formula	space group	system	method	remark	incompressibility [GPa]	experiment
GaAlN2	P3m1	-	PET-MAD-S 1.6 (machine-learned potential)	-	195	-
CuPt-ordered InAlP2	R3m	-	PBE+D3	-	72	-
AlTaC2	P3m1	-	PET-OMat-S (machine-learned potential)	-	171	-
Sr2FeBiO6	P4/mmm	-	SevenNet-l3i5 (machine-learned potential)	-	123	-
MgPdGa6	P4/mmm	-	MACE-MPA-0 (machine-learned potential)	-	56	-
Ge2CO6	C2	on the lattice of Si2CO6	DFT-PBEsol	-	101	-
In2GaAlSb4	Pm	-	PET-OMat-S (machine-learned potential)	-	41	-
HoN	Fm-3m	-	DFT-PBEsol	-	176	-
K5Cl4I	R-3m	-	PET-OMat-S (machine-learned potential)	-	14	-
CsCdSb	P4/nmm	-	DFT-PBEsol	-	19	-
YSc2GaN4	I4/mmm	-	PET-OMat-S (machine-learned potential)	-	176	-
WS2	P63/mmc	-	DFT (LDA)	-	62	bulk modulus 61 GPa
double perovskite Ba2NiWO6	-	-	DFT-PBEsol	-	148	-
MgCu7S6Se2	P3m1	-	PET-MAD-S 1.6 (machine-learned potential)	-	83	-
α-PbO	P4/nmm	-	DFT (LDA)	-	33	bulk modulus 23.1 GPa (powder, high-pressure X-ray diffraction)
rock-salt HfC	Fm-3m	-	SevenNet-0 (machine-learned potential)	-	257	bulk modulus 242 GPa (room-temperature experiment of Brown et al. 1966)
ZnTe	F-43m	-	DFT-PBEsol	doubtful	54	bulk modulus 51 GPa (zincblende)
β′-CdAg	-	-	DFT-r2SCAN	-	88	-
Pd2Pt3	R-3m	-	EAM (force field)	-	270	-
CuAl3	P4/mmm	-	PET-OMAD-S (machine-learned potential)	-	91	-
CsCl-type MgAg	-	-	PBE+D2	-	69	bulk modulus 64.8 GPa (beta', single crystal, 350 K, from single-crystal elastic constants)
YAlGaN3	P3m1	-	PET-OMAD-S (machine-learned potential)	-	200	-
B20 OsSi	-	-	MACE-MPA-0 (machine-learned potential)	-	119	-
ZrVN2	P4/mmm	on the lattice of ZrTiN2	MACE-MPA-0 (machine-learned potential)	-	190	-